DFT results

Formula  Space group  System  Theory  Remark  Result  lab value
Y2Be2SiO7  P21  -  r2SCAN  -  volume 10.6 Å^3/atom  Y2Be2SiO7 (P-421m): volume = 10.50 Å³/atom (diffraction)
Ca3Mg3Te2O12  Ia-3d  -  r2SCAN  -  ΔH_f -2.48 eV atom⁻¹  -
LiY2CuSe4  P21/c  (011) slab  r2SCAN  -  VBM depth below vacuum 4.77 eV  -
BaAl4  Imma  -  r2SCAN  -  magnetic moment per atom 0.00 μB per atom  -
W3B2C2  P-6m2  -  r2SCAN  -  volume 9.7 Å^3/atom  -
MgBe4Se2S3  Cmc21  -  HSE06  -  calculated electronic band gap 4.29 eV  -
Ba2GaTaO6  P-3m1  -  r2SCAN  -  crystallographic density D_x 7.59 g/cm^3; cohesive energy (E_coh) 6.16 eV atom⁻¹  -
AcW4Mo2N9  Amm2  -  r2SCAN  -  ΔH_f -0.79 eV atom⁻¹  -
RbHf2TaN4  P-6m2  -  r2SCAN+rVV10  -  magnetic moment per atom 0.00 μB per atom  -
MgZr2Cu2  P4/mbm  -  r2SCAN  the magnetic order is undecided  largest atomic magnetic moment 0.19 Bohr magnetons; volume magnetization μ_0M 0.00 T; absolute value of the spin polarization at E_F 0.00 %; energy gain of the FM state over the most stable alternative spin configuration -3 meV per magnetic atom  -
Ta9TlGaTe4  P4/mmm  -  r2SCAN  -  modulus of rigidity 30 GPa; E 79 GPa  -
Ca5Cu2Ga2As4S2  R-3m  -  r2SCAN+rVV10  -  bulk modulus B 67 GPa  -
NaWN2  P63/mmc  -  r2SCAN  -  crystallographic density D_x 8.87 g/cm^3; formation energy ΔE_cp relative to the most competing phases 51 meV/atom; cohesive energy (E_coh) 5.19 eV atom⁻¹; Fermi-level density of states 0.35 per eV per atom  -
Zn14InGa3O20  Cmc21  -  r2SCAN  -  crystallographic density D_x 5.85 g/cm^3; formation energy ΔE_cp relative to the most competing phases 36 meV/atom; cohesive energy (E_coh) 4.04 eV atom⁻¹  -
AlSbSe4  I222  -  r2SCAN+rVV10  -  magnetic moment per atom 0.00 μB per atom  -
BaScGe  P4/nmm  -  r2SCAN  -  crystallographic density D_x 4.75 g/cm^3; formation energy ΔE_cp relative to the most competing phases 40 meV/atom; cohesive energy (E_coh) 4.02 eV atom⁻¹; Fermi-level density of states 0.40 per eV per atom  -
K2LaSb3O10  P23  -  r2SCAN, at 300 K with vibrations  -  equilibrium volume at 300 K (r2SCAN + phonons) 14.20 Å^3/atom  -
Rb2GdScO4  P2/c  -  an estimate of Ce³⁺'s light (PBEsol ΔSCF and a learned potential's force constants)  -  predicted Stokes shift ΔS of the Ce³⁺ activator 0.25 eV; predicted full width at half maximum of each of the two Ce³⁺ emission sub-bands at 300 K 218 meV  -
KCN  Pmmn  -  r2SCAN  -  magnetic moment per atom 0.00 μB per atom  -
AlHfTaO6  P42nm  -  HSE06  -  magnetic moment per atom 0.00 μB per atom  -
NbInB  Cmcm  -  r2SCAN+rVV10  -  crystallographic density D_x 7.67 g/cm^3; cohesive energy (E_coh) 5.63 eV atom⁻¹; Fermi-level density of states 0.41 per eV per atom  -
Mn3Ni5  Cmmm  -  r2SCAN  -  average vacancy-set energy 1.77 eV  -
RbZnAlF6  Pnma  -  HSE06  -  calculated direct gap E_g^dir 7.65 eV  -
Sc17Zr18Re  P312  -  PBEsol  -  magnetic moment per atom 0.00 μB per atom  -
W16O47(O2)  P1  (110) slab  r2SCAN  -  γ_surf 0.41 J/m^2  -
TiTaSb3S4  P1  -  r2SCAN+D4  -  crystallographic density D_x 5.51 g/cm^3; formation energy ΔE_cp relative to the most competing phases 51 meV/atom; Fermi-level density of states 0.29 per eV per atom  -
Zr14NbAg2Hg2Sn  P42/m  (111) slab  r2SCAN+rVV10  -  γ_surf 2.08 J/m^2  -
ScTi5N3  C2/m  neutral N vacancy  PBEsol  -  change in net magnetic moment per vacancy 0.00 Bohr magnetons  -
La2PS  R-3m  (10-17) slab  r2SCAN  -  γ_surf 0.90 J/m^2  -
Gd7Cu15AuTaO32  P1  -  r2SCAN+U  -  volume 11.1 Å^3/atom  -
Mg3Ta3N7  R3  -  HSE06  -  ΔH_f -1.11 eV atom⁻¹  -
K2PdS  Cmme  -  HSE06  -  magnetic moment per atom 0.00 μB per atom  -